## PtNi3Si4 in Pm, +1.5% biaxial strain in the (001) plane
RPBE results
density of states within about 0.2 eV of the Fermi energy: 0.259 states/eV per atom

## CoTiNiAl in Pmmm
r2SCAN results
density of states within about 0.2 eV of the Fermi energy: 0.743 states/eV per atom
avg. Fermi velocity v_F: 3.432 10⁵ m/s

## TiCrC2 in R-3m, (0001) biaxial strain, ε = +0.5%
PBEsol results
density of states within about 0.2 eV of the Fermi energy: 0.501 states/eV per atom
avg. Fermi velocity v_F: 2.810 10⁵ m/s
total energy per atom referenced to zero strain: 0.873 meV/atom
average in-plane normal stress (+ tensile, − compressive): 3.107 GPa

## Fe2Co3Ag3 in P4mm
PBE results
density of states within about 0.2 eV of the Fermi energy: 0.766 states/eV per atom
largest local magnetic moment (spin contribution): 2.866 μ_B

## TaNb4N5 in Amm2
r²SCAN+rVV10 results
density of states within about 0.2 eV of the Fermi energy: 0.077 states/eV per atom

## rock-salt ZrN in Fm-3m, at 8 GPa
optB88-vdW results
density of states within about 0.2 eV of the Fermi energy: 0.333 states/eV per atom
avg. Fermi velocity v_F: 10.17 10⁵ m/s
ħω_p (directional average): 8.854 eV
directionally averaged resistivity–mean free path product: 6.588 10⁻¹⁶ Ω m²
expt.: ZrN (Fm-3m): plasma energy 7.66 eV (film, 295 K, Drude-Lorentz fit to published optical spectra)

## L10 NiFe in P4/mmm, uniaxial strain ∥ [001]: +1.5%
PBE results
density of states within about 0.2 eV of the Fermi energy: 0.639 states/eV per atom
avg. Fermi velocity v_F: 4.646 10⁵ m/s
spin polarization around the Fermi energy: -44.47 %
largest local magnetic moment (spin contribution): 2.662 μ_B
total energy per atom referenced to zero strain: 1.585 meV/atom
σ (uniaxial, tension positive): 2.953 GPa
expt.: unstrained Fe0.5Ni0.5 (alloy, Fm-3m): ordered moment 2.6 μB (for Fe, neutron diffraction and magnetometry)

## Sr2ZrNbO6 in I4/m
LDA results
density of states within about 0.2 eV of the Fermi energy: 0.239 states/eV per atom

## SnCdS2 in P4/mmm, +3% axial strain along [100] at fixed cross-section
PBEsol results
density of states within about 0.2 eV of the Fermi energy: 0.185 states/eV per atom
avg. Fermi velocity v_F: 6.654 10⁵ m/s
total energy per atom referenced to zero strain: 5.651 meV/atom
σ (uniaxial, tension positive): 2.976 GPa

## SrPbGe2O6 in P4/mmm, +2.25% axial strain along [001] at fixed cross-section
PBE results
density of states within about 0.2 eV of the Fermi energy: 0.017 states/eV per atom

## TiGeSi in C2/c, uniaxial strain ∥ [100]: +0.5%
PBE results
density of states within about 0.2 eV of the Fermi energy: 0.368 states/eV per atom
total energy per atom referenced to zero strain: 0.233 meV/atom
σ (uniaxial, tension positive): 1.172 GPa

## ordered NbS1.5Se0.5, two-dimensional crystal
LDA results
density of states within about 0.2 eV of the Fermi energy: 0.822 states/eV per atom

## Au3CuBi4 in P2/m
LDA (VWN) results
density of states within about 0.2 eV of the Fermi energy: 0.407 states/eV per atom

## SnWS2Se2 in P3m1, keeping the SnGeS2Se2 lattice
rVV10 results
density of states within about 0.2 eV of the Fermi energy: 0.330 states/eV per atom
Voigt–Reuss–Hill shear modulus: 21.20 GPa
Hill Young's modulus E_H: 52.68 GPa
C11: 102.0 GPa
C12: 26.19 GPa
C13: 13.84 GPa

## RuIrSi4 in R-3m
PBE results
density of states within about 0.2 eV of the Fermi energy: 0.405 states/eV per atom

## Hf2Ni2GeSi3 in Pm
TPSS results
density of states within about 0.2 eV of the Fermi energy: 0.466 states/eV per atom

## MnFeNi in I4mm, uniaxial strain ∥ [001]: +2.25%
PBE results
remark: not the ground state
density of states within about 0.2 eV of the Fermi energy: 1.371 states/eV per atom
avg. Fermi velocity v_F: 2.252 10⁵ m/s
spin polarization around the Fermi energy: 48.52 %
largest local magnetic moment (spin contribution): 2.286 μ_B
total energy per atom referenced to zero strain: 3.704 meV/atom
σ (uniaxial, tension positive): 4.965 GPa

## WMoP2As2 in Cm, uniaxial strain ∥ [001]: +2%
vdW-DF-cx results
density of states within about 0.2 eV of the Fermi energy: 0.207 states/eV per atom
total energy per atom referenced to zero strain: 4.344 meV/atom
σ (uniaxial, tension positive): 4.113 GPa

## SrZnAl2As in P3m1
r2SCAN results
density of states within about 0.2 eV of the Fermi energy: 0.242 states/eV per atom

## RuCoNiGe6 in P3m1, +1.8% shear, axes [1-100] and [0001]
r2SCAN results
density of states within about 0.2 eV of the Fermi energy: 0.405 states/eV per atom

## Ag5CuSn2 in Pm, +1% uniaxial strain along [100]
r2SCAN results
density of states within about 0.2 eV of the Fermi energy: 0.255 states/eV per atom

## CoSi2 in P-3m1, keeping the CoGe2 lattice
PBEsol results
density of states within about 0.2 eV of the Fermi energy: 0.653 states/eV per atom
largest local magnetic moment (spin contribution): 0.000 μ_B

## InAl6 in C2/m
revPBE+D3(BJ) results
remark: doubtful: the k-mesh, or the interpolation on it, may be too coarse
density of states within about 0.2 eV of the Fermi energy: 0.394 states/eV per atom

## cubic LaMnO3, at a pressure of 2 GPa
PBE results
density of states within about 0.2 eV of the Fermi energy: 0.236 states/eV per atom
spin polarization around the Fermi energy: -26.44 %
largest local magnetic moment (spin contribution): 3.299 μ_B
expt.: LaMnO3 (orthorhombic, Pnma) at ambient pressure: ordered moment 3.7 μB (for Mn, 4.2 K)